First-principles data

PET-OMat-S (machine-learned potential) predicts that C49 TiSi2 (Cmcm) has a volume per atom of 14.4 Å^3/atom. When TiSi2 (Fddd) is measured, the volume is 14.14 Å³/atom (diffraction).
r2SCAN predicts that BaMgIn2 (Fm-3m) (on the lattice of CaMgIn2) has a mean nearest-neighbor separation of 3.200 Å and a mean Ba-site bond distance (CN = 8) of 3.200 Å.
LDA gives barium calcium niobium selenide (Ba2CaNbSe6) (C2/m) (remark: doubtful: it includes the strain energy of another functional's geometry) a formation enthalpy of -1.37 eV atom⁻¹.
HSE06 gives Ag2CdGeSe2S2 (P1) a calculated electronic band gap of 1.54 eV.